Simulation summary

Ni2Si in I4/mmm
functional: GGA-PBE
volume: 13 Å³ per atom
lab value: Ni2Si (P63/mmc): volume = 10.22 Å³/atom (diffraction)

CdMgS2 in R3m
functional: GGA-PBEsol
elastic constant C33: 93.52 GPa
elastic constant C44: 15.01 GPa
Poisson's ratio (Hill average): 0.368
longitudinal speed of sound in a polycrystal: 4.852 km/s
transverse speed of sound in a polycrystal: 2.214 km/s
elastic Debye temperature: 259.4 K